First-principles data

Pt3B8S14 [P-3] by DFT-HSE06 => theoretical lowest direct bandgap 1.95 eV, theoretical fundamental gap including spin–orbit effects 1.88 eV
orthorhombic SiS [Cmc21] by DFT-HSE06 => theoretical lowest direct bandgap 0.90 eV
monoclinic Ga2AlAs3 [C2] by HSEsol => theoretical lowest direct bandgap 1.92 eV, density 4.84 g/cm³
hexagonal Y2S3 [P63/m] by DFT-HSE06 => theoretical lowest direct bandgap 2.66 eV; vs expt.: Y2S3 (monoclinic, P21/m): band gap 2.58 eV
LaB3O6 [Cc] by DFT-HSE06 => theoretical lowest direct bandgap 7.43 eV, density 5.12 g/cm³, energy relative to competing phases 79 meV atom⁻¹; vs expt.: LaB3O6 (C2/c): density 4.2 g/cm³ (single crystal, X-ray density, X-ray diffraction)
tetragonal Be2SiSe4 [I-42m] by DFT-r2SCAN => theoretical lowest direct bandgap 2.73 eV
monoclinic Y2Ti3O9 [P21/c] by DFT-r2SCAN => theoretical lowest direct bandgap 2.78 eV
TlNbO2F2 [P31m] by DFT-HSE06 => theoretical lowest direct bandgap 4.68 eV
orthorhombic BaCaSn [Pnma] by DFT-HSE06 => theoretical lowest direct bandgap 0.69 eV, density 4.28 g/cm³, energy relative to competing phases -60 meV atom⁻¹
orthorhombic Cs2(NO3)Br [Imm2] by rev-vdW-DF2 => theoretical lowest direct bandgap 2.92 eV
monoclinic Y7O6F9 [Pc] by DFT-HSE06 => theoretical lowest direct bandgap 6.54 eV
cubic K4HgGa12Sb4P6 [I-43m] by DFT-HSE06 => theoretical lowest direct bandgap 1.75 eV
Tl3VO4 [I-43m] by DFT-r2SCAN => theoretical lowest direct bandgap 3.14 eV
ZnSnS2 [P63mc] by r2SCANh => theoretical lowest direct bandgap 1.99 eV, theoretical fundamental gap including spin–orbit effects 1.49 eV, density 4.44 g/cm³, energy relative to competing phases 111 meV atom⁻¹
orthorhombic Rb9In5As8 [Ccce] by DFT-HSE06 => theoretical lowest direct bandgap 1.19 eV
rhombohedral Li2MgSe2 [R3m] by r2SCAN+rVV10 => theoretical lowest direct bandgap 2.80 eV
rhombohedral BiScS3 [R3m] by DFT-HSE06 => theoretical lowest direct bandgap 2.05 eV
orthorhombic ordered W0.5Mo0.5I2 [Cmc21] by DFT-HSE06 => theoretical lowest direct bandgap 2.66 eV
CuCd2AlSe4 [I-42m] by DFT-HSE06 => theoretical lowest direct bandgap 1.80 eV
orthorhombic TlCu2TaTe4 [Ama2] by DFT-HSE06 => theoretical lowest direct bandgap 1.46 eV
monoclinic SiAs5 [P2/m] by DFT-HSE06 => theoretical lowest direct bandgap 1.00 eV, theoretical fundamental gap including spin–orbit effects 0.90 eV
rhombohedral ordered Cd0.5Zn0.5Se0.5S0.5 [R3m] by DFT-HSE06 => theoretical lowest direct bandgap 1.63 eV, density 4.94 g/cm³, energy relative to competing phases 81 meV atom⁻¹; vs expt.: Cd0.5Zn0.5Se0.5S0.5 (wurtzite, P63mc): band gap 2.45 eV (film, 300 K, optical transmission)
Ba2Mg(BO3)2 [R-3m] by r2SCAN0 => theoretical lowest direct bandgap 7.93 eV, density 5.12 g/cm³, energy relative to competing phases -32 meV atom⁻¹
As2O5 [P41212] by DFT-HSE06 => theoretical lowest direct bandgap 3.72 eV, density 4.45 g/cm³, energy relative to competing phases -130 meV atom⁻¹; vs expt.: As2O5 (amorphous): density 4.32 g/cm³ (298 K)